Computed values

Task: estimate the PBEsol+D3 result for vacancy-ordered double perovskite Cs2SnCl6 (space group No. 225).
Answer: volume per atom 28.6 Å3/atom
When it is measured, the volume is 30.77 Å³/atom (diffraction).